Calculated properties

When rhombohedral LaAlS3 (R-3c) (+3% [1-100] uniaxial strain) is calculated with PET-MAD-S 1.6 (machine-learned potential), the volume is 21 Å³/atom.
We ran DFT-HSE06 on orthorhombic MnAl6 (-0.8% [010] uniaxial strain) and found that its volume is 15 Å³/atom.
We ran DFT (LDA) on cubic Ta2MoRe (Fm-3m) and found that its volume is 16 Å³/atom.
We ran DFT-PBEsol on rhombohedral Co3Ga2In2 (R-3m) (+0.75% (10-10) biaxial strain) and found that its volume is 15 Å³/atom.
We ran MACE-MPA-0 (machine-learned potential) on orthorhombic IrPt3Cu2Al3 (Pmm2) and found that its volume is 17 Å³/atom.
When Nb3B2 (P4/mbm) is calculated with PET-MAD-S 1.6 (machine-learned potential), the volume is 13 Å³/atom.
We ran DFT-r2SCAN on tetragonal Zr2MnZn (P4/mmm) and found that its volume is 17 Å³/atom.
When rhombohedral MgMn6Se5Te2 (R3m) is calculated with DFT-r2SCAN, the volume is 28 Å³/atom.
We ran DFT-r2SCAN on rhombohedral bismuth nickelate (R3c) (+1% [0001] uniaxial strain) and found that its volume is 11 Å³/atom.
We ran mBEEF on cubic In2Pd6B (Fm-3m) and found that its volume is 15 Å³/atom.
We ran DFT-PBEsol on orthorhombic Sc3ZnS (Cmcm) and found that its volume is 19 Å³/atom.
In experiments on As (R-3m), the volume is 21.30 Å³/atom (4 K, diffraction). We ran HSE06+D3(BJ) on gray arsenic and found that its volume is 20 Å³/atom.
When antiperovskite Lu3AlC is calculated with DFT-r2SCAN, the volume is 21 Å³/atom.
We ran HSEsol on cubic HfTa (Pm-3m) (-2.25% (001) biaxial strain) and found that its volume is 20 Å³/atom.
We ran PET-OMat-S (machine-learned potential) on orthorhombic Cr3Al2C2 (Cmmm) (remark: not the ground state) and found that its volume is 11 Å³/atom.
When orthorhombic Sc2AgZn (Pmma) (+0.5% (001) biaxial strain) is calculated with DFT-r2SCAN, the volume is 19 Å³/atom.